ordered Cd₀.₅Zn₀.₅Al₂O₄ (F4̄3m) (uniaxial strain ε = +4.5% along [110]) was studied in PBE0@PBE, where its calculated Eg equals 5.23 eV.
Within PBE+D3(BJ), NbW₃S₈ (P6₃/mmc) is found to have a calculated Eg of 0.00 eV.
TaSn₂Se₆ (P3̄m1) ((0001) biaxial strain, ε = +1%) was studied in optB88-vdW, where its volume equals 26.4 Å³/atom.
Within DFT (PBE), PbSnMoO₆ (P312) is found to have an enthalpy of formation of -1.63 eV per atom.
Within MACE-MPA-0 (machine-learned potential), cooperite (platinum monosulfide) ((100) biaxial strain, ε = -3%) is found to have a volume of 18.5 Å³/atom. In the lab, unstrained PtS (P42/mmc) shows a volume of 18.36 Å³/atom (diffraction).
Within DFT (PBE), beta-bismuth(III) arsenate ((001) biaxial strain, ε = +2%) is found to have a calculated direct band gap of 2.766 eV.
Within PET-OMAD-S+D3(BJ) (machine-learned potential), InAl3O6 (R32) is found to have a volume of 9.4 Å³/atom.
1T-NbTe2 (P-3m1) was studied in DFT-LDA, where its volume equals 24.4 Å³/atom. Measurements on NbTe2 (C2/m) find a volume of 26.20 Å³/atom (diffraction).
CuGaSi₂O₆ (C2/c) was studied in DFT (PBEsol), where its volume equals 13.7 Å³/atom.
Within WC, iron (Fe) (Fm3̄m) (remark: doubtful) is found to have a max. atomic spin moment ms of 0.593 Bohr magnetons. In the lab, Fe (γ (fcc)) shows an ordered moment of 0.7 μB (for Fe, precipitates in fcc copper, 1.5-4.6 K, neutron diffraction).
Within DFT (PBEsol), HfW₂N₃ (P3̄m1) is found to have a volume of 10.4 Å³/atom.
Within WC, a freestanding sheet of lead dichloride (PbCl₂) (biaxial in-plane strain ε = +4.5%) is found to have an electron affinity (EA) of 4.32 eV.
Within DFT (PBE), ZnLa₂TiO₆ (R3̄) is found to have a volume of 12.6 Å³/atom. When ZnLa2TiO6 (P21/c) is measured, the volume is 12.33 Å³/atom (diffraction).
BAl₂Sb₃ (P3m1) was studied in DFT (PBEsol), where its ρ_calc equals 4.668 g cm⁻³, its mean nearest-neighbour distance equals 2.474 Å, its lattice constant a equals 4.131 Å, its cell length c equals 10.35 Å and its mean radius of the first coordination shell around the antimony site equals 2.538 Å.
Within DFT (PBE), LaFe₁₀Ga₃C (Fmm2) is found to have a lattice constant a of 11.76 Å, a lattice parameter b of 11.86 Å and a cell length c of 11.51 Å.
Within PET-OMat-S (machine-learned potential), Fe₂Co₃Ni₃ (Pmmm) is found to have a compression modulus of 181 GPa.
Within DFT (PBEsol), molybdenum tetraboride (MoB₄) (Pnnm) (fixed CrB₄ cell) is found to have a DOS near EF (about ±0.4 eV) of 0.072 states/eV per atom.
Within DFT (PBEsol), MoZrCN (P4/mmm) is found to have a frequency of the lowest Γ-point optical mode (negative values denote imaginary frequencies) of 144.1 cm⁻¹.
Rb₂Mn₄O₉ (P4₂/m) was studied in PBE+U, where its enthalpy of formation equals -1.64 eV per atom.
Within PET-MAD-S 1.6 (machine-learned potential), BaNi₂PAs (I4mm) ((001) biaxial strain, ε = +1%) is found to have a volume of 19.3 Å³/atom.
Ge5SiN8 (F-43m) (+4.5% uniaxial strain along [111], other dimensions held) was studied in DFT (PBEsol), where its mean nearest-neighbour distance equals 1.911 Å, its shortest N–neighbor distance in the first coordination shell equals 1.827 Å and its maximum first-shell N–neighbour separation r_max equals 2.045 Å.
Within rev-vdW-DF2, NaAgCl₂ (P4/mmm) is found to have a hole effective mass (harmonic mean over directions) of 0.698 mₑ.
corundum-type indium sesquioxide ((0001) biaxial strain, ε = +1%) was studied in HSE06@PBE, where its calculated direct band gap equals 2.627 eV. In the lab, unstrained In2O3 (cubic bixbyite, Ia-3) shows an optical gap of 3.75 eV.
HfSSe (P3m1) was studied in SevenNet-l3i5+D3(BJ) (machine-learned potential), where its volume equals 23.0 Å³/atom.
NiAgCu₂ (R3̄m) was studied in DFT (PBEsol), where its lattice constant a equals 2.630 Å, its cell length c equals 25.15 Å, its ρ_calc equals 9.715 g cm⁻³ and its mean nearest-neighbour distance equals 2.506 Å.
Within DFT (r2SCAN), ZrPd₄AuZn₂ (R3̄m) (at 5 gigapascals) is found to have a calculated Eg of 0.00 eV.
Within MACE-MPA-0 (machine-learned potential), EuIn₂As₂ (P6₃/mmc) is found to have a volume of 28.6 Å³/atom. As measured, it has a volume of 27.42 Å³/atom (90 K, diffraction).
Within optB88-vdW, CrMoC₂ (P4/mmm) is found to have a DOS near EF (about ±0.2 eV) of 0.507 states/eV per atom, an avg. Fermi velocity vF of 3.756 10⁵ m/s, a spin polarisation of the electronic states near the Fermi level of 10.59 % and a max. atomic spin moment ms of 1.867 Bohr magnetons.
Mn₂Ir₃Au₃ (P4̄m2) (fixed Mn₂Co₃Au₃ cell) was studied in DFT (PBE), where its magnetic moment per atom equals 0.93 Bohr magnetons per atom.
Within DFT (PBEsol), ZnGeSi₂N₄ (I4̄) (uniaxial strain ε = -1% along [001]) is found to have a lattice constant a of 4.707 Å, a cell length c of 8.051 Å, a ρ_calc of 4.658 g cm⁻³, a mean nearest-neighbour distance of 1.856 Å, a shortest Ge–neighbor distance in the first coordination shell of 2.256 Å and a maximum first-shell Ge–neighbour separation r_max of 2.256 Å.
Sr₂TiCoO₆ (P4/mmm) (+4.5% strain along [001], no Poisson relaxation) was studied in DFT (PBEsol) (remark: doubtful: the k-mesh, or the interpolation on it, may be too coarse), where its max. atomic spin moment ms equals 1.306 Bohr magnetons.
Li₃Te₄TaO₁₂ (P1) ((001) biaxial strain, ε = -2.25%) was studied in DFT (PBEsol), where its hole effective mass (harmonic mean over directions) equals 2.868 mₑ.